According to BLYP, a 2D sheet of GaIn3Te4 (in-plane strain: +1.5%, biaxial) has a conduction band minimum below the vacuum level of 4.0 eV. At the GGA-PBEsol level, rhombohedral Si5CGe4 in R3m (+2% (0001) biaxial strain) shows a strain along the (0001) plane normal of -0.767 %. At the GGA-PBE level, monoclinic Al3Sc5N8 in Pm (biaxially strained by -2.4% in the (001) plane, cell otherwise fixed) (remark: doubtful) shows a ΔE vs. the undeformed cell of 21.87 meV atom⁻¹. According to GGA-PBE, CuZnInSb2 in Pmmm (at 3 GPa) (remark: doubtful) has a N(E_F) of 0.424 states/eV per atom. At the PBE0 level, rhombohedral Be4CdS5 in R3m shows a theoretical band gap of 3.6 eV. At the GW (G0W0 from PBE) level, orthorhombic SnTeO4 in Cmmm shows a theoretical band gap of 1.3 eV. According to TPSS, Heusler Co2MnGa in Fm-3m (at 12 GPa) has a net magnetization of 1.0 μB/atom. In experiments on Co2MnGa (L21 full Heusler (Cu2MnAl type), Fm-3m) at ambient pressure, the saturation moment per atom is 1.012 μB (magnetometry). At the EAM (force field) level, orthorhombic Ni4Pt4CoFe3 in Pmm2 shows an average volume per atom of 12 Å³ per atom. According to GGA-PBEsol, trigonal Sn2TaS4Se2 in P3m1 has a DOS within ~0.2 eV of E_F of 0.259 states/eV per atom. At the BLYP level, tetragonal IrTiSi2 in P4/mmm shows an average volume per atom of 15 Å³ per atom. At the GGA-PBE level, a 2D sheet of Sn2SSe (lattice parameters set to Pb2SSe values) shows a wavenumber of the lowest-lying optical phonon at the Brillouin zone centre (negative if imaginary) of 43.45 cm-1. At the LDA level, rhombohedral PtCo in R-3m shows a mass density of 16.50 g cm⁻³, an average nearest-neighbor distance of 2.600 Å, a lattice parameter along the a axis of 2.650 Å, a length of lattice vector c of 12.61 Å and an average of the 12 shortest interatomic distances from the Co site of 2.625 Å. As measured, PtCo (P4/mmm) has a density of 15.5 g/cm³ (permanent magnet grade). At the LDA level, rhombohedral PtLiF6 in R-3 shows an average volume per atom of 11 Å³ per atom. At the LDA+U level, monoclinic Ti2Sc2Se7 in C2/m (remark: doubtful) shows a hole effective mass m_h* harmonically averaged over directions of 0.366 m₀. At the GGA-PBEsol level, monoclinic WO3 in P21/c (+1.2% biaxial strain in the (100) plane) shows a lattice parameter along the a axis of 7.559 Å, a length of lattice vector b of 7.588 Å, a length of lattice vector c of 7.789 Å, a mass density of 6.894 g cm⁻³, an average nearest-neighbor distance of 1.809 Å and a minimum first-shell distance around O of 1.782 Å. When WO3 (monoclinic, P21/c) is measured, a = 7.297, b = 7.528, c = 7.68 Å (powder, P21/n setting, XRD Rietveld refinement, on the paper's own axes). When unstrained WO3 (P21/c) is measured, the density is 7.16 g/cm³ (crystalline, approximate). According to GGA-PBE, monoclinic VTiTa2C4 in P2/m has an average volume per atom of 10 Å³ per atom. At the PET-OMat-S (machine-learned potential) level, orthorhombic FeMgF4 in Cmmm (-2.25% uniaxial strain parallel to [001]) shows an average volume per atom of 12 Å³ per atom. According to PBE+U, orthorhombic ZnCo3Rb4F12 in Cmmm has a heat of formation of -2.7 eV atom⁻¹. According to GGA-PBE, cubic TaHgO3 in Pm-3m has a lattice parameter along the a axis of 4.041 Å, a mass density of 10.80 g cm⁻³ and an average nearest-neighbor distance of 2.188 Å. According to GGA-PBE, CuPt-ordered In2PAs in R3m (+1% uniaxial strain parallel to [0001]) has an average volume per atom of 28 Å³ per atom. At the LDA level, tetragonal Si2CGe in P-4m2 (+2% (001) biaxial strain) shows a DOS within ~0.2 eV of E_F of 0.149 states/eV per atom, a ΔE vs. the undeformed cell of 6.882 meV atom⁻¹ and an average in-plane normal stress (+ tensile, − compressive) of 3.484 GPa. According to GGA-PBEsol, orthorhombic CaSrAsBr in Pmm2 (lattice parameters set to SrCaAsI values) has an average nearest-neighbor distance of 2.943 Å and an average of the 4 shortest interatomic distances from the Br site of 3.207 Å. According to GFN1-xTB (tight binding), trigonal Sn3Ge5 in P3m1 (at a pressure of 1 GPa) (remark: without LO-TO splitting) has a highest-frequency Γ mode without LO–TO splitting of 243 cm-1. At the HSE level, monoclinic GaSc6N7 in C2/m shows a theoretical minimum direct band gap of 1.869 eV.